First-principles data

Compound & Symmetry & Case & observed & Method & Remark & Result \\
\hline
tetragonal Nb$_3$Ga$_2$ & P4/mbm & (210) surface & - & DFT (r2SCAN) & - & work function Φ 4.2 eV \\
tetragonal TlGaTe$_2$ & I4/mcm & - & volume 30.48 Å³/atom (diffraction) & hybrid DFT (HSE06) & - & cell volume per atom 32 Å3/atom \\
triclinic KAsO$_3$ & P$\bar{1}$ & (010) surface & - & DFT (r2SCAN) & - & surface energy 0.2 J/m^2 \\
rhombohedral AgScS$_2$ & R3m & - & - & strained cells' stresses (r2SCAN+rVV10) & - & longitudinal modulus used as AMSET input 102 GPa \\
triclinic V$_2$O$_3$F$_3$ & P1 & - & - & r2SCAN+U & - & density ρ 3.44 g/cm3; energy above the lowest-energy combination of other phases 23 meV atom⁻¹ \\
Cu2ZnSnTe2Se2 & C2 & (11-1) surface & - & r2SCAN+rVV10 & - & surface energy 0.5 J/m^2 \\
orthorhombic BaAg$_4$Ge$_2$ & Cmmm & - & - & isotropic Eliashberg theory in r2SCAN & - & isotropic Eliashberg T$_c$ 1.3 K \\
Nd2TiO5 & Pnma & - & - & r2SCANh & 4f moments left out & total magnetic moment per atom 0.0 μB/atom \\
tetragonal GdCuAl$_3$ & I4mm & - & - & DFT (r2SCAN) & - & density ρ 5.50 g/cm3; energy above the lowest-energy combination of other phases -9 meV atom⁻¹; cohesive energy E$_c$ 4.22 eV per atom; density of states at the Fermi energy 0.25 per eV per atom \\
tetragonal ordered BeTe$_{0.5}$Se$_{0.5}$ & P$\bar{4}$m2 & (112) surface & - & r2SCAN+rVV10 & - & ionisation energy 5.8 eV \\
δ-AlO(OH) & Pmn2$_1$ & - & density 3.533 g/cm³ (δ) & DFT (r2SCAN) & - & density ρ 3.54 g/cm3; energy above the lowest-energy combination of other phases 26 meV atom⁻¹; cohesive energy E$_c$ 5.37 eV per atom \\
monoclinic In$_5$Te$_6$ & C2/m & (20$\bar{1}$) surface & - & r2SCAN+rVV10 & - & surface energy 0.4 J/m^2 \\
orthorhombic Tm$_6$Ni$_2$Ge & Immm & - & - & DFT (r2SCAN) & - & ratio of the two largest principal plasma energies (smaller/larger) 0.97; total solar absorptance of a smooth, flat surface 43 %; light transmittance τ$_v$ of a layer of thickness 10 nm under daylight illumination 27 %; localized surface plasmon resonance quality factor −ε$_1$/ε$_2$ at 633 nm 0.08; reflectance R at λ = 633 nm 54 %; difference in %R between polarizations (λ = 633 nm) 12 points \\
orthorhombic CaMnSnO$_4$ & Pnma & (013) surface & - & r2SCAN+U & - & surface energy 0.7 J/m^2 \\
rhombohedral NaBiTe$_2$ & R$\bar{3}$m & - & - & r2SCAN+rVV10 & - & static k value 42 \\
telluronevskite (Bi3TeSe2) & P-3m1 & - & - & r2SCAN+D4 & - & total magnetic moment per atom 0.0 μB/atom \\